When a (10$\bar{1}$0)-oriented surface of hexagonal Sc$_{5}$Si$_{3}$ (#193) is calculated with r²SCAN, the surface energy γ is 1.63 J m-2.

When rhombohedral Bi$_{8}$S$_{3}$ (#166) is calculated with r2SCAN+rVV10, the net spin moment is 0.00 μB/atom.

When monoclinic Ag$_{16}$CuZn$_{7}$Sn$_{8}$Te$_{8}$S$_{24}$ (#8) is calculated with r2SCAN+rVV10, the atomic volume is 24.3 Å^3/atom.

When Mg2CdO3 (Immm) is calculated with r²SCAN, the r2SCAN electronic dielectric constant is 3.78.

When a (131)-oriented surface of orthorhombic La$_{2}$MgO$_{4}$ (#64) is calculated with r²SCAN, the surface energy γ is 1.14 J m-2.

When rhombohedral CaBi$_{2}$Se$_{4}$ (#166) is calculated with r2SCAN, over all directions, the CBM effective mass is 0.23 m_e.

We ran r²SCAN on a (12$\bar{3}$2)-oriented surface of rhombohedral Fe$_{8}$Al (#148) and found that its work function φ is 3.78 eV.

We ran r²SCAN on breithauptite (NiSb) (P63/mmc) and found that its E$_{form}$ is -0.25 eV atom⁻¹. Experimentally, NiSb (P63/mmc) has a formation enthalpy of -20 kcal/mol (298 K).

We ran r2SCAN+rVV10 on a neutral Ga vacancy in Ga2SiTe (I-42d) and found that its total magnetic moment difference (cell with one vacancy minus perfect cell) is 0.00 Bohr magnetons.

When a (0001)-oriented surface of rhombohedral Nd$_{2}$Ru$_{3}$Pd (#166) is calculated with r²SCAN, the surface energy γ is 1.41 J m-2.

We ran band alignment in G0W0 (on r2SCAN's bands) on a (110)-oriented surface of aluminium antimonide and found that its quasiparticle ionisation energy (IE) from G_0W_0 is 5.70 eV and its E$_{vac}$ − E$_{CBM}$ (G0W0, most stable face) is 3.72 eV. In experiments on the (110) surface of AlSb (F-43m), the ionisation energy is 5.22 eV ((110) face) and the electron affinity is 3.65 eV (single crystal, (110) face, photoelectric threshold minus gap).

We ran HSE on a neutral O vacancy (V$_{\mathrm{O}}$) in orthorhombic MgZn$_{2}$O$_{3}$ (#44) and found that its total magnetic moment difference (cell with one vacancy minus perfect cell) is 0.00 Bohr magnetons.

When C at an interstitial site (C$_{\mathrm{i}}$) in tetragonal AgCuHgSnSe$_{4}$ (#82) is calculated with the study of a defect (r2SCAN, against HSE06's band edges), the E$_{f}$(defect) at E$_{F}$ = (E$_{V}$ + E$_{C}$)/2 for the most favorable chemical potentials is 3.71 eV and the midgap interstitial formation energy E$_{form}$ relative to the elemental phase is 3.71 eV.

When orthorhombic Ca$_{3}$Co$_{2}$Sn$_{7}$ (#65) is calculated with r²SCAN (remark: the magnetic order is undecided), the largest atomic magnetic moment is 0.71 Bohr magnetons, the volume magnetization μ$_{0M}$ is 0.00 T, the magnitude of the spin polarisation of the Fermi-level density of states is 0.00 % and the E(lowest non-FM order) − E(FM) is -4 meV per magnetic atom.

When tetragonal AgZn$_{2}$AlSe$_{4}$ (#82) is calculated with a fit to the RPA's screening (on r2SCAN's bands), the screening wave vector is 1.21 Å⁻¹.

When rhombohedral FeAl$_{15}$Sb$_{12}$As$_{4}$ (#160) is calculated with r2SCAN+rVV10, the rigidity modulus is 32 GPa and the E is 82 GPa.

We ran HSE on LaPr3Ga4O12 (Pm) and found that its E$_{form}$ is -2.75 eV atom⁻¹.

We ran r2SCAN+U+rVV10 on rhombohedral CrCl3 (R-3) and found that its ρ is 2.96 g/cc and its energy relative to competing phases is -293 meV atom⁻¹. Measurements on CrCl3 (phase not stated) find a density of 2.95 g/cm³ (X-ray).

We ran r²SCAN on B2 LuAg and found that its rigidity modulus is 34.4 GPa and its E is 90.2 GPa.

When monoclinic ScV$_{3}$O$_{9}$ (#11) is calculated with HSE, the E$_{form}$ is -2.59 eV atom⁻¹.

We ran r2SCAN+rVV10 on monoclinic LiAsSe$_{2}$ (#9) and found that its atomic volume is 21.9 Å^3/atom. As measured, LiAsSe2 (Cc) has a volume of 21.74 Å³/atom (100 K, diffraction).

When V$_{4}$AlC$_{3}$ MAX phase (#194) is calculated with OFR2, the atomic volume is 10.3 Å^3/atom.

When cubic La$_{3}$SiCl$_{3}$ (#214) is calculated with r²SCAN, the B$_{0}$ is 32 GPa.

When ceria (CeO2) (Fm-3m) (gap: HSE06) is calculated with the Bethe-Salpeter equation (on r2SCAN's bands, from HSE06's gap), the optical gap (first bright exciton, based on the HSE06 fundamental gap) is 3.30 eV.